First-principles data

Formula, Symmetry, Case, lab value, Functional, Remark, Result
rhombohedral Er1 O6 Pr3, R-3, neutral vacancy on the O sublattice (V_O), -, r²SCAN, 4f moments left out, total magnetic moment change ΔM upon vacancy formation 0.00 μB
tetragonal Cd1 Mg1 P4 Sn2, I-4, -, -, "HSE06 with spin-orbit coupling where it matters, averaged at 300 K, over all directions", -, direction-averaged hole mass from HSE06 0.59 mₑ
orthorhombic Na1 Pd3 Si2, Imm2, -, -, r²SCAN, -, shear modulus 52 GPa; Young's modulus 135 GPa
tetragonal scheelite bismuth orthovanadate, -, -, -, HSE, -, computed band-gap energy 3.41 eV
tetragonal cadmium diphosphide, -, -, volume 23.04 Å³/atom (diffraction), HSEsol, -, mean atomic volume 22.7 A^3/atom
orthorhombic Ga2 Ge3 Mg3(203) surface, Pnma, -, -, r²SCAN, -, work function φ 3.86 eV
Na4Ge2Si3O12, R-3c, -, -, r²SCAN, -, E_f -2.41 eV per atom
tetragonal O2 Pb1 Zr2, I4/mmm, -, -, HSE, -, computed band-gap energy 0.00 eV